First-principles data

tetragonal Ba2Sr2P2O (I4/mmm, tetragonal), +2% biaxial strain in the (001) plane / HSE06 hybrid DFT / theoretical E_gap 1.3 eV
tetragonal BaAl2Se4 (I4/m, tetragonal), on the lattice of BaFe2Se4 / DFT-LDA / theoretical E_gap 1.9 eV
hcp Ag (P63/mmc), +1% biaxial strain in the (11-20) plane / WC / theoretical E_gap 0.0 eV; vs measured: unstrained Ag (Fm-3m): band gap = 0 eV (a metal, no gap)
BaNbP2O8 (C2/m), +1.5% uniaxial strain along [100] / HSE06 hybrid DFT (remark: doubtful: a missing or small moment may come from starting with too little spin, or none) / theoretical E_gap 0.0 eV
tetragonal ordered ZnS0.4Se0.6 (I-4m2, tetragonal) / HSE06 hybrid DFT / theoretical E_gap 2.7 eV; vs measured: ZnS0.4Se0.6 (alloy, F-43m): band gap = 2.83 eV (film, optical transmittance)
tetragonal TaCu (P4/nmm, tetragonal) / HSE06 hybrid DFT / theoretical E_gap 0.0 eV
monoclinic Ca5MgSSe5 (Cm, monoclinic) / evGW@r²SCAN / theoretical E_gap 4.5 eV
Mg2Mn2SiGe (Imma) / HSE06 hybrid DFT (remark: not the ground state) / theoretical E_gap 0.0 eV
tetragonal BCl (P4_2/nmc, tetragonal), at 2 GPa / HSE06+D3 / theoretical E_gap 3.9 eV
orthorhombic Pb3HgSn2Te6 (Amm2, orthorhombic) / HSE06 hybrid DFT / theoretical E_gap 0.0 eV
hexagonal Zr3Pt2PdZn3 (P-62m, hexagonal) / HSE06 hybrid DFT / theoretical E_gap 0.0 eV
monoclinic SrScS2Cl (C2/m, monoclinic) / evGW0@r²SCAN / theoretical E_gap 4.2 eV